compound & space group & case & method & remark & ΔEf [eV atom⁻¹] & experiment \\
\hline
C2NiY & Amm2, #38 & - & revPBE & - & -0.31 & - \\
B20 CrSi & - & - & r²SCAN & - & -0.17 & formation enthalpy -53.3 kJ/mol, or -0.276 eV/atom (298 K, Knudsen effusion mass spectrometry) \\
δ-H2Y & - & - & r2SCAN0 & - & -0.82 & formation enthalpy -228 kJ/mol \\
rock-salt SmTe & Fm-3m, #225 & 4f electrons treated as valence & RPBE & - & -1.64 & - \\
Ba2InSe5Y & Cmc2_1, #36 & - & PBEsol & - & -1.66 & - \\
Mn2Ti Laves phase & - & - & vdW-DF-cx & - & -0.32 & formation enthalpy -87 kJ/mol (give or take 0.023, at 298 K, by drop calorimetry) \\
alpha-Li3N & - & - & PBE & - & -0.38 & formation enthalpy -164.56 kJ/mol (298 K) \\
Ag5CsTe3 & P4_2/mnm, #136 & - & LAK & - & -0.40 & - \\
MnNi & P4/mmm, #123 & - & PET-OMat (a learned potential that was trained on PBE), at its own relaxed structure and not DFT's & in space group Pm-3m & -0.03 & - \\
BaFe2Se3 & Pnma, #62 & - & r2SCAN+D3 & - & -1.09 & - \\
AgY & Pm-3m, #221 & - & PBEsol & - & -0.35 & formation enthalpy -53.6 kJ/mol \\
FK & Fm-3m, #225 & - & optB88-vdW & - & -2.95 & formation enthalpy -2.94 eV/atom (298 K) \\
ISbSe & Pnma, #62 & - & rVV10 & - & -0.31 & formation enthalpy -77.31 kJ/mol (powder, 298 K, electromotive force) \\
Ba2BiInSe5 & Cmc2_1, #36 & - & SCAN & - & -1.38 & - \\
α-SSn & - & - & PBEsol & - & -0.48 & formation enthalpy -100 kJ/mol (298 K) \\
3C-CSi & F-43m, #216 & - & r²SCAN & - & -0.30 & formation enthalpy -65.3 kJ/mol (β, cubic, 298 K) \\
CdCs2Se8Sn3 & P2_12_12_1, #19 & - & RPBE & it relaxed far from the starting structure & -0.67 & - \\
AuCdCsS2 & Cmme, #67 & - & r²SCAN & - & -0.89 & - \\
CsLaP4O12 & P21 & - & r²SCAN & - & -2.67 & - \\
frohbergite (FeTe2) & - & - & MS2 & - & -0.33 & formation enthalpy -17.2 kcal/mol, or -0.249 eV/atom (298 K) \\
vulcanite CuTe & Pmmn & - & LAK & - & -0.08 & formation enthalpy -23.5 kJ/mol (give or take 0.016, at 298 K, from the electromotive force of cells) \\
BBr3O7Pb7 & C2/c, #15 & - & BLYP & it relaxed far from the starting structure & -1.41 & - \\
Hg7InS6Cl5 & P-1 & - & HSE06 & - & -0.56 & - \\
CsCl-type AuEr & - & - & PBE & - & -0.89 & - \\